According to HSE06+D3, Hg₃UCl₁₂ [#162] has a calculated Eg of 2.77 eV. At the HSE06+D3 level, Be₂P₂Se₆ [#2] shows a cell volume per atom of 20.6 Å^3/atom. Measurements on ThGe (Fm-3m) find a volume of 27.45 Å³/atom (diffraction). At the r²SCAN+rVV10 level, rock-salt ThGe shows a cell volume per atom of 28.0 Å^3/atom. According to r2SCAN, LaMgAl₄ [#216] has a mass density of 3.60 g cm⁻³, a formation energy with respect to competing phases of 117 meV per atom, a cohesive energy of 3.54 eV/atom and a total DOS at the Fermi energy of 1.07 per eV per atom. At the r2SCAN level, Li2TiTeO6 [P-31c] shows a weighted surface energy of the Wulff shape of 0.29 J/m², an area fraction of the dominant facet family in the Wulff shape of 78 %, a flatness of the minimum-surface-energy crystal shape of 7.94, a crystal elongation from the Wulff construction of 1 and a formation energy ΔEf for a 5 nm crystallite of -2.096 eV/atom. According to r²SCAN+U, a neutral O vacancy in Sr2MnFeO6 [P4/mmm] has a vacancy-induced Δμ_tot of 0.92 Bohr magnetons. According to r2SCAN, double perovskite Ca₂ScNbO₆ has a cell volume per atom of 12.2 Å^3/atom. According to PBE, the (111) surface plane of CaScRh₂ [#225] has a surface energy of 1.35 J/m². According to r²SCAN+rVV10, Rb₂CuRhCl₆ [#164] has a formation energy per atom of -1.45 eV/atom. At the r2SCAN level, stannite Cu₂HgSnS₄ shows a formation energy per atom of -0.39 eV/atom. Experiment gives Pb2Bi2Te5 (Pb2Bi2Se5 type, P-3m1) a density of 8.1 g/cm³ (film, from lattice parameters, electron diffraction). At the r2SCAN level, Pb₂Bi₂Te₅ [#164] shows a mass density of 7.41 g cm⁻³, a cohesive energy of 2.71 eV/atom and a total DOS at the Fermi energy of 0.063 per eV per atom. According to r²SCAN+rVV10, the (110) surface plane of iridium diboride [#12] has a workfunction of 5.19 eV. According to HSE06+D3, MoSCl [F-43m] has a calculated minimum direct band gap of 1.91 eV, a mass density of 5.01 g cm⁻³ and a formation energy with respect to competing phases of -22 meV per atom. At the r2SCAN level, Au₂MnAl [#225] shows a calculated Eg of 0.00 eV. At the r2SCAN level, Li2PtF6 [P-31m] shows a formation energy per atom of -2.34 eV/atom. According to PBEsol, harmonic, YAcS₂ [#166] has a lowest zone-centre optic phonon wavenumber calculated with PBEsol (negative when imaginary) of 67 cm⁻¹, an ω_max(Γ) (PBEsol, no NAC) of 280 cm⁻¹, a lowest cell-doubling zone-boundary phonon frequency from PBEsol (imaginary frequencies given as negative) of 35 cm⁻¹, a most negative phonon frequency (PBEsol, 0 if no imaginary modes) of 0 cm⁻¹, a maximum phonon frequency (PBEsol) of 281 cm⁻¹ and a mean vibrational frequency calculated with the PBEsol functional of 179 cm⁻¹. According to r2SCAN, the (0001) surface plane of ordered Ga₀.₅Al₁.₅O₃ [#146] has a surface energy of 1.57 J/m². At the VASP (PBEsol) level, H in Mo with 10 ppm Sc at 250 °C and +0.8 GPa (remark: positive pressure is hydrostatic tension) shows a migration energy Em of 0.112 eV and a trap binding energy of 0.277 eV. According to PBE, LiBaCuGe [#11] has a net magnetic moment μ of 0.00 μB/atom. According to r2SCAN, K2Cu9S6 [Amm2] has a cell volume per atom of 17.5 Å^3/atom. According to r2SCAN, Cs₂Pb₂O₃ [#199] has a net magnetic moment μ of 0.00 μB/atom. According to r2SCAN, Pb₂MgMoO₆ [#146] has a mass density of 8.21 g cm⁻³, a formation energy with respect to competing phases of 50 meV per atom and a cohesive energy of 4.98 eV/atom. At the r2SCAN level, a neutral O vacancy in TaSbO5 [P-1] (O-rich) shows an E_form of 3.02 eV. At the HSE06+D3 level, TlBi4O4Cl7 [Cc] shows a formation energy per atom of -1.20 eV/atom. At the r²SCAN+rVV10 level, PbHgF₆ [#148] shows a mass density of 7.09 g cm⁻³, a formation energy with respect to competing phases of 9 meV per atom and a cohesive energy of 3.07 eV/atom. At the an optimally tuned hybrid with spin-orbit coupling level, Y2CF2 [P-3m1] shows a calculated Eg of 2.10 eV. According to r²SCAN+rVV10, LiMgInF₆ [#150] has a net magnetic moment μ of 0.00 μB/atom. At the r²SCAN+rVV10 level, the (110) surface plane of Ti₂OsAu₂ [#139] shows a workfunction of 4.73 eV. When NbN (Fm-3m) is measured, the volume is 10.47 Å³/atom (diffraction). According to r²SCAN+rVV10, niobium(III) nitride [#225] has a cell volume per atom of 10.7 Å^3/atom. According to r2SCAN, MgGaF₃ [#221] has a mass density of 3.95 g cm⁻³, a formation energy with respect to competing phases of 196 meV per atom and a cohesive energy of 4.32 eV/atom. At the r2SCAN level, cupric selenide [#187] shows a net magnetic moment μ of 0.00 μB/atom. At the r²SCAN+rVV10 level, Rb₂MgCl₄ [#139] shows a mass density of 2.84 g cm⁻³, a formation energy with respect to competing phases of -3 meV per atom and a cohesive energy of 3.56 eV/atom.